compound, symmetry, case, method, volume [Å³/atom], measured
B2 SbIn, -, -, MACE-MPA-0 (machine-learned potential), 27.3, SbIn (F-43m): volume 33.85 Å³/atom (diffraction)
chalcopyrite beryllium silicon nitride, I-42d, under uniaxial strain of +2.4% in the [001] direction, r²SCAN, 8.4, unstrained BeSiN2 (Pna21): volume 8.36 Å³/atom (diffraction)
lonsdaleite (carbon), P6_3/mmc, -, PBEsol, 5.6, volume 5.66 Å³/atom (diffraction)
chalcopyrite ZnSiAs2, I-42d, -, LDA, 20.9, -
cubic perovskite lead zirconate, -, -, LDA, 13.9, "PbZrO3 (Pbam): volume 14.27 Å³/atom (100 K, diffraction)"
Ni2GeSi, P2_1/m, 4 GPa, RPBE, 13.0, -
In2PSb, P3m1, -, r²SCAN, 30.3, -
MgZn4O5, P3m1, +0.5% equibiaxial strain in (0001), rigid-ion Morse (force field), 11.7, -
CuIn2Al3O8, Cm, -1% equibiaxial strain in (001), MACE-MPA-0 (machine-learned potential), 11.3, -
InGa4AlN6, P3m1, -3% uniaxial strain along [0001], PET-MAD-S 1.6 (machine-learned potential), 11.7, -
In3GaAl2N6, P3m1, under uniaxial strain of -3% in the [0001] direction, PBEsol, 12.9, -
zinc metatitanate, Pna2_1, -, PET-OMat-S+D3(BJ) (machine-learned potential), 10.1, -
TaMo, R-3m, -, EAM (force field), 16.7, -
Y2Ni2BiSb, R3m, -, PBEsol, 21.1, -
tetragonal BaTiO3, P4mm, -0.8% biaxial strain in the (110) plane, r²SCAN, 12.8, unstrained BaTiO3 (P4mm): volume 12.86 Å³/atom (diffraction)
α-LiBi, -, -, LDA, 22.4, -
Ge2BiGaS5, P3m1, -, r²SCAN+rVV10, 21.0, -
Lu3La3Ga2O10, Fmm2, -, MACE-MPA-0 (machine-learned potential), 14.2, -
CdMgAsCl, P-6m2, -, PBE+D3(BJ), 25.0, -
Sn2ZrTiO6, Pmm2, -, MACE-MPA-0+D3(BJ) (machine-learned potential), 14.2, -
SnWSe4, P2/m, 1 GPa, rev-vdW-DF2, 23.3, -
RuIrCo, Imm2, under uniaxial strain of -2.4% in the [001] direction, PBE, 12.8, -
MgTiO3, I4/mcm, -, LDA, 10.1, MgTiO3 (R-3): volume 10.25 Å³/atom (diffraction)
In4BrClI2, Cm, 1 GPa, LDA, 29.8, -